First-principles data

Q: What does MACE-MPA-0+D3(BJ) (machine-learned potential) give for trigonal NiGa2S4 (P-3m1, #164) (remark: not the ground state)?
A: The volume is 18.8 Å³ per atom.

Q: What does PW91 give for rock-salt ZrN (Fm-3m, #225)?
A: The volume is 12.1 Å³ per atom.
Measurements on it find a volume of 11.99 Å³/atom (diffraction).

Q: What does MACE-MPA-0 (machine-learned potential) give for orthorhombic Pd3Pt3Ga2 (Fmmm, #69)?
A: The volume is 15.3 Å³ per atom.

Q: What does GGA-PBEsol give for tetragonal Cs2PdI6 (I4/mmm, #139)?
A: The volume is 39.2 Å³ per atom.

Q: What does GGA-PBEsol give for tetragonal ordered Mo0.5W0.5GeSi (I41md, #109)?
A: The volume is 14.1 Å³ per atom.

Task: estimate the r²SCAN result for body-centered cubic Au.
Answer: volume 17.7 Å³ per atom
Measurements on Au (Fm-3m) find a volume of 16.88 Å³/atom (293 K, diffraction).

Task: estimate the GGA-PBEsol result for cubic Rb2SbCl6 (Fm-3m, #225).
Answer: volume 28.7 Å³ per atom
As measured, Rb2SbCl6 (Fm-3m) has a volume of 28.96 Å³/atom (293 K, diffraction).

Q: What does MACE-MPA-0+D3(BJ) (machine-learned potential) give for monoclinic CdSnO3 (C2/m, #12)?
A: The volume is 13.7 Å³ per atom.

Q: What does GGA-PBE give for tetragonal AuTl2 (I4/mcm, #140)?
A: The volume is 26.5 Å³ per atom.
When it is measured, the volume is 24.60 Å³/atom (diffraction).

Q: What does MEAM (force field) give for CsCl-type MgLi?
A: The volume is 19.8 Å³ per atom.

Task: estimate the PET-MAD-S 1.6 (machine-learned potential) result for rhombohedral GaAlNP (R3m, #160).
Answer: volume 15.5 Å³ per atom

Q: What does PET-MAD-S 1.6 (machine-learned potential) give for orthorhombic TaWGe2Si2 (Amm2, #38)?
A: The volume is 14.7 Å³ per atom.

Q: What does GFN1-xTB (tight binding) give for diamond cubic Sn?
A: The volume is 34.4 Å³ per atom.
In experiments on it, the volume is 34.19 Å³/atom (diffraction).

Task: estimate the GGA-PBEsol result for Ir.
Answer: volume 14.1 Å³ per atom
When it is measured, the volume is 14.15 Å³/atom (diffraction).

Task: estimate the MACE-MPA-0+D3(BJ) (machine-learned potential) result for tetragonal ordered PbZr0.5Ti0.5O3 (P4mm, #99).
Answer: volume 13.8 Å³ per atom

Q: What does SevenNet-l3i5+D3(BJ) (machine-learned potential) give for trigonal GaScO3 (P3m1, #156)?
A: The volume is 11.9 Å³ per atom.

Q: What does SevenNet-0 (machine-learned potential) give for tetragonal NbP (I41md, #109)?
A: The volume is 16.2 Å³ per atom.

Q: What does r²SCAN give for hexagonal Ni2AgIn (P-6m2, #187)?
A: The volume is 16.2 Å³ per atom.

Q: What does GGA-PBEsol give for monoclinic KCu3S2 (C2/m, #12)?
A: The volume is 17.2 Å³ per atom.
Experimentally, it has a volume of 18.23 Å³/atom (diffraction).

Task: estimate the GGA-PBEsol result for orthorhombic Mg6SiSnGe (Imm2, #44).
Answer: volume 22.6 Å³ per atom

Task: estimate the PET-OMat-S (machine-learned potential) result for 2H-BaCoO3 (P63/mmc).
Answer: volume 13.6 Å³ per atom
Experiment gives BaCoO3 (P-6m2) a volume of 13.11 Å³/atom (diffraction).

Task: estimate the PET-OMat-S (machine-learned potential) result for rutile VO2 (P42/mnm, #136) (remark: doubtful: it relaxed to a cell whose proportions differ from the given one's by over 8%).
Answer: volume 10.3 Å³ per atom
As measured, it has a volume of 9.77 Å³/atom (diffraction).

Q: What does SevenNet-0 (machine-learned potential) give for orthorhombic CrVO4 (Cmcm)?
A: The volume is 12.3 Å³ per atom.
Experiment gives it a volume of 11.38 Å³/atom (diffraction).

Q: What does PBEsol+D3 give for KNaH2 (P4/mmm)?
A: The volume is 17.9 Å³ per atom.

Task: estimate the PET-OMat-S (machine-learned potential) result for orthorhombic NiGe.
Answer: volume 13.6 Å³ per atom
As measured, it has a volume of 13.40 Å³/atom (diffraction).

Task: estimate the PET-OMAD-S (machine-learned potential) result for monoclinic ordered Ga0.4Al0.6As0.4Sb0.2P0.4 (Cm, #8).
Answer: volume 22.8 Å³ per atom

Q: What does GGA-PBEsol give for CoP (Pnma)?
A: The volume is 11.1 Å³ per atom.
Experimentally, it has a volume of 11.66 Å³/atom (diffraction).

Task: estimate the GFN1-xTB (tight binding) result for tetragonal ordered Si0.75Ge0.25 (P-4m2, #115).
Answer: volume 22.6 Å³ per atom

Q: What does PBEsol+D3(BJ)-ATM give for rhombohedral ordered Ge0.75Si0.25 (R3m, #160)?
A: The volume is 21.5 Å³ per atom.

Q: What does SevenNet-0 (machine-learned potential) give for MgZn2O3 (R3)?
A: The volume is 12.3 Å³ per atom.

Q: What does PBE+D3(BJ) give for InAlS3 (Cm)?
A: The volume is 20.6 Å³ per atom.

Task: estimate the SevenNet-l3i5 (machine-learned potential) result for orthorhombic HfO2 (Pca21, #29).
Answer: volume 11.3 Å³ per atom
Experiment gives HfO2 (P21/c) a volume of 11.53 Å³/atom (diffraction).